Computed values

In the lab, C6H11NO5 (P1) at ambient pressure shows a volume of 8.15 Å³/atom (150 K, diffraction). When triclinic C6H11NO5 in P1, No. 1 (P = 1 GPa) is calculated with r2SCAN+D3(BJ), the volume per atom is 7.6 A^3/atom.
When orthorhombic Ir5Si3 in Cmmm, No. 65 is calculated with PET-OMat-S (machine-learned potential), the volume per atom is 13.7 A^3/atom.